Simulation summary

Crystal  Space group  Case  Theory  Theoretical widest band gap in the vicinity of the Fermi level [eV]  Theoretical energy gap between occupied and unoccupied states [eV]  observed
SnZr4Se10  -  freestanding sheet  HSE06  1.041  1.041  -
In3Al3P4Sb2  P1  neutral In vacancy (next to 3 P and 1 Sb), 48-atom cell  HSE06  1.108  0.000  -
tritin tetroxide  P21/c  -  r²SCAN  2.117  2.117  Sn3O4 (P21/c): band gap = 2.61 eV (nanostructure, diffuse reflectance)
Li2BeSiSe4  I-4  Zn substituting for Li (site 1 of 2), 6.25% Zn  HSE06  3.448  0.000  -
TiNaKF6  P312  neutral interstitial Xe atom (Xe_i), 27-atom cell  HSE03  5.438  5.438  -
tetragonal platinum(II) sulfide  -  Mg substitutional on Pt (MgPt), 6.25% Mg  LDA  0.372  0.372  PtS (tetragonal, B17, P42/mmc): band gap = 0.64 eV (polycrystal, thermal gap, p-type)
Ga5In3N8  Cm  Zn substitutional on In (ZnIn) (site 2 of 3), 1 in 6  PBEsol  0.826  0.000  -
CdAg2SiS2Se2  C2  Te substitutional on Se (TeSe), 1 in 8  PBEsol  0.474  0.474  -